Computed values

Within r2SCAN, hexagonal HoNiCu$_4$ (space group P-6m2) (remark: 4f moments left out) is found to have a net magnetic moment μ of 0.00 μB per atom.

Within PBEsol, tetragonal Ga$_4$GeSb$_2$Te (space group I-42m) (temperature: 300) (remark: without scattering by electrons) is found to have a lattice thermal conductivity along the most conductive direction at 300 K from the Boltzmann transport equation with PBEsol of 12.07 W/(m K), a κ$_l$,avg (300 K, isotopically pure, BTE, PBEsol) of 12.02 W/(m K), a lattice thermal conductivity along the a axis at 300 K from the Boltzmann transport equation with the PBEsol functional of 12.07 W/(m K), a κ$_{ph}$,b (300 K, PBEsol BTE) of 12.07 W/(m K) and a c-axis lattice thermal conductivity at 300 K (BTE, PBEsol) of 11.33 W/(m K).

Within r2SCAN, orthorhombic CaPtGa (space group Pnma) is found to have a ρ of 8.53 g/cm³, a ΔE vs. competing phases of -26 meV per atom, an E$_{coh}$ of 4.52 eV/atom and a DOS at the Fermi level of 0.54 per eV per atom.

Within optB86b-vdW, Ta5Se2 (space group I4/mmm) is found to have a net magnetic moment μ of 0.00 μB per atom.

Within r2SCAN+rVV10, Ge2TeS (space group P21/m) is found to have a net magnetic moment μ of 0.00 μB per atom.

Within r2SCAN, tetragonal HfZn$_2$Al (space group P4/mmm) is found to have a ρ of 8.66 g/cm³, a ΔE vs. competing phases of -10 meV per atom, an E$_{coh}$ of 3.58 eV/atom and a DOS at the Fermi level of 0.27 per eV per atom.

Within r2SCAN, monoclinic MnFeSi$_2$ (space group P2$_1$) is found to have a net magnetic moment μ of 0.79 μB per atom.

alpha-Bi$_2$O$_2$(SeO$_3$) was studied in r2SCAN+D4, where its bulk modulus B equals 49 GPa.

monoclinic BiInO$_2$ (space group P2$_1$/m) was studied in r2SCAN+rVV10, where its net magnetic moment μ equals 0.00 μB per atom.

Measurements on FePt (P4/mmm) find a net moment of 1.7 μB/atom. Within r2SCAN, L10 FePt (space group P4/mmm) is found to have a net magnetic moment μ of 1.78 μB per atom.

Within derived from AMSET without the carriers' screening of phonons (r2SCAN's bands fitted to HSE06's, with spin-orbit coupling), and from the phonons' Boltzmann equation (r2SCAN), orthorhombic K$_2$Mg$_3$SiP$_4$ (space group C222) is found to have a p-type zT_max at 900 K with κ$_{lat}$ extrapolated from 300 K of 0.526.

rhombohedral Sn$_4$P$_3$ (space group R-3m) was studied in r2SCAN+rVV10, where its average volume per atom equals 22.9 Å^3/atom.

In experiments on ZnSiAs2 (I-42d), the thermal conductivity is 0.14 W/(cm K) (300 K). Within Boltzmann equation in r2SCAN, chalcopyrite ZnSiAs$_2$ is found to have a relative coherence contribution to the lattice thermal conductivity at 300 K (BTE, r2SCAN) of 0.72 %, a ratio of largest to smallest principal lattice thermal conductivity at 300 K from the phonon Boltzmann equation at the r²SCAN level of 1.08, a lattice thermal conductivity along the least conductive direction at 300 K (BTE, r2SCAN) of 20.90 W/(m K), a mean phonon Γ/ω at 300 K (r2SCAN BTE) of 0.46 % and a directionally averaged lattice contribution to the thermal conductivity at 300 K (DFT, r2SCAN) of 22.0 W/(m K).

Within Boltzmann equation in r2SCAN, hexagonal Ni$_2$SbTe (space group P-6m2) (temperature: 300) (remark: without scattering by electrons; metallic, and in good metals electrons carry most of the heat; the lattice part leaves out scattering by electrons, so may be too high) is found to have an average lattice thermal conductivity at 300 K from the Boltzmann transport equation with r2SCAN of 3.55 W/(m K), a lattice thermal conductivity along the least conductive direction at 300 K (BTE, r2SCAN) of 3.40 W/(m K) and a ratio of largest to smallest principal lattice thermal conductivity at 300 K from the phonon Boltzmann equation at the r²SCAN level of 1.07.

Within HSE06, Ge3Ir2Te3 (space group R-3) is found to have a computed smallest direct band-gap energy E$_g$,dir of 1.25 eV.

Within r2SCAN, monoclinic ScGaO$_3$ (space group C2/m) (temperature: 300) is found to have a r2SCAN BTE lattice thermal conductivity along c at 300 K of 18.27 W/(m K).